DFT results

Task: estimate the PBE result for MnZn3 in P4/mmm.
Answer: N(E) within ~0.4 eV of EF 0.429 states/eV per atom and maximum local spin moment 2.792 Bohr magnetons
In the lab, MnZn3 (α) shows an ordered moment of 2.5 μB (for Mn, neutron diffraction).

Task: estimate the PBE result for InSb-I (-2% biaxial strain parallel to (111)).
Answer: lowest ω_opt(Γ) (< 0 if imaginary) 168.9 cm⁻¹

Q: What does r2SCAN give for RuSi2 in Fm-3m (remark: without LO-TO splitting)?
A: The top zone-centre optical mode is 266 cm⁻¹.

Task: estimate the PBEsol result for Ba2ZrTiO6 in P4/mmm (pressure: 12 GPa) (remark: doubtful).
Answer: electron effective mass 0.62 mₑ

Q: What does LDA give for a sheet of VTe2 (on the lattice of MoTe2)?
A: The net magnetic moment μ is 0.27 μB/atom.

Q: What does SevenNet-l3i5 (machine-learned potential) give for SnCd2Se2Te in P-3m1?
A: The C44 is 23.63 GPa, the Poisson's ratio from the Hill-averaged bulk and shear moduli is 0.334, the longitudinal sound velocity vl (polycrystalline) is 3.487 km s⁻¹, the polycrystalline shear wave velocity is 1.741 km s⁻¹ and the elastic Debye temperature θD is 194.3 K.

Task: estimate the PET-OMat-S+D3(BJ) (machine-learned potential) result for KLaO2 in R-3m (+3.6% (10-10) biaxial strain, out-of-plane dimension fixed).
Answer: lowest ω_opt(Γ) (< 0 if imaginary) 70.10 cm⁻¹

Task: estimate the SevenNet-l3i5 (machine-learned potential) result for LiRuIn2 in Fm-3m.
Answer: volume 17.4 Å3/atom
In experiments on it, the volume is 16.69 Å³/atom (diffraction).

Task: estimate the PW91 result for CuPt-ordered In2PAs in R3m (+3% biaxial strain in the (0001) plane, other dimensions held) (remark: without LO-TO splitting).
Answer: top zone-centre optical mode 277 cm⁻¹

Task: estimate the PBE+D3(BJ) result for CdSnO2 in P21/m (pressure: 3 GPa).
Answer: lattice constant a 5.024 Å, lattice parameter b 3.431 Å, length of lattice vector c 7.701 Å, density 6.667 g/cc, mean nearest-neighbor separation 2.119 Å and distance from cadmium to the closest atom in its first coordination shell 2.238 Å

Q: What does LDA give for NbSTe in P-6m2 (remark: doubtful: it includes the strain energy of another functional's geometry)?
A: The formation energy is -0.82 eV per atom.

Q: What does r2SCAN give for Zn3SSe2 in Cmc21 (-3% biaxial strain parallel to (100))?
A: The harmonic average of the effective mass of holes over crystal directions is 0.372 mₑ, the E(ε) − E(0) is 15.70 meV per atom and the direction-averaged in-plane stress σip (positive for tension) is -3.728 GPa.

Q: What does GFN1-xTB (tight binding) give for an isolated sheet of WMoS4 (under an in-plane biaxial strain of +0.5%) (remark: without LO-TO splitting)?
A: The top zone-centre optical mode is 430 cm⁻¹.

Q: What does WC give for Si-I?
A: The polycrystalline shear modulus in the Voigt-Reuss-Hill approximation is 59.70 GPa, the Hill Young's modulus EH is 146.9 GPa, the C11 is 151.1 GPa, the C12 is 60.54 GPa and the C44 is 71.83 GPa.
Experimentally, it has a shear modulus of 64.5 GPa, a Young's modulus of 160 GPa (300 K, nominal value), a C11 of 165.77 GPa (diamond structure, 298 K), a C12 of 64 GPa (cubic, single crystal, 298 K, adiabatic) and a C44 of 80 GPa (cubic).

Q: What does rVV10 give for PbSiCSn in R3m?
A: The volume is 20.9 Å3/atom.

Q: What does PBEsol give for InAlO3 in C2/m (remark: doubtful)?
A: The harmonic average of the effective mass of holes over crystal directions is 0.864 mₑ.

Task: estimate the PBE result for SnSi2O6 in C222.
Answer: formation energy -2.16 eV per atom

Q: What does HSE06@PBE give for Mg3Zn3S5Se in P3m1 (-1.5% uniaxial deformation along [11-20])?
A: The calculated lowest direct bandgap is 2.818 eV.

Task: estimate the PBE result for TiSiO4 in I-4.
Answer: lowest ω_opt(Γ) (< 0 if imaginary) 19.31 cm⁻¹

Q: What does r2SCAN give for Co in Fm-3m (started as Fmmm)?
A: The net magnetic moment μ is 1.81 μB/atom.
Measurements on Co (Fm-3m) find a saturation moment per atom of 1.7 μB (fcc, bulk phase value).

Task: estimate the MACE-MPA-0 (machine-learned potential) result for Sn2GeSi2 in R3m.
Answer: volume 26.3 Å3/atom

Task: estimate the GW (G0W0@PBE) result for GaAl2P3 in P3m1.
Answer: calculated band gap 2.25 eV

Q: What does MACE-MPA-0 (machine-learned potential) give for La2ScGaO6 in P21/c (remark: without LO-TO splitting)?
A: The top zone-centre optical mode is 632 cm⁻¹.

Q: What does PBE+U give for CsK2Gd3F12 in Cm?
A: The formation energy is -3.91 eV per atom.

Q: What does PBEsol give for BaMgC2O6 in R-3m?
A: The polycrystalline shear modulus in the Voigt-Reuss-Hill approximation is 34.95 GPa, the Hill Young's modulus EH is 91.54 GPa, the C11 is 198.7 GPa, the C12 is 65.86 GPa and the C13 is 42.80 GPa.

Task: estimate the PBE result for RuCo3Si8 in R-3m (+2.4% uniaxial strain along [1-100]).
Answer: lattice constant a 3.844 Å, length of lattice vector c 38.64 Å, density 5.161 g/cc, mean nearest-neighbor separation 2.314 Å, distance from cobalt to the closest atom in its first coordination shell 2.263 Å and longest Co–X distance (X = first-shell neighbor) 2.358 Å

Q: What does HSE06@PBE give for WMoS3Se in P3m1 (+0.8% biaxial strain in the (0001) plane)?
A: The calculated band gap is 0.81 eV.

Q: What does rev-vdW-DF2 give for AlBAs2 in C2/m?
A: The N(E) within ~0.4 eV of EF is 0.103 states/eV per atom.

Q: What does MACE-MPA-0 (machine-learned potential) give for B1 InN (+2.4% biaxial strain parallel to (001))?
A: The E(ε) − E(0) is 11.99 meV per atom and the direction-averaged in-plane stress σip (positive for tension) is 5.828 GPa.

Task: estimate the PBE result for B1 SrTe (+1.2% uniaxial deformation along [001]).
Answer: density 4.662 g/cc, mean nearest-neighbor separation 3.357 Å, distance from strontium to the closest atom in its first coordination shell 3.357 Å, longest Sr–X distance (X = first-shell neighbor) 3.402 Å and avg. transverse strain εT -0.151 %
In the lab, unstrained SrTe (rock-salt, Fm-3m) shows a density of 4.83 g/cm³.

Q: What does r2SCAN give for Ru in Fm-3m?
A: The C44 is 257.5 GPa, the Poisson's ratio from the Hill-averaged bulk and shear moduli is 0.257, the longitudinal sound velocity vl (polycrystalline) is 6.925 km s⁻¹, the polycrystalline shear wave velocity is 3.960 km s⁻¹ and the elastic Debye temperature θD is 548.6 K.
When Ru (P63/mmc) is measured, the longitudinal speed of sound is 6728 m/s, or 6.728 km/s (polycrystal, 293 K). When Ru (hcp, P63/mmc) is measured, the Poisson's ratio is 0.25 (298 K, annealed) and the transverse speed of sound is 3740 m/s, or 3.74 km/s. When Ru (hexagonal, P63/mmc) is measured, the Debye temperature is 600 K (approximate).

Q: What does SevenNet-l3i5 (machine-learned potential) give for Ga4PAsSb2 in R3m?
A: The B0 is 50 GPa.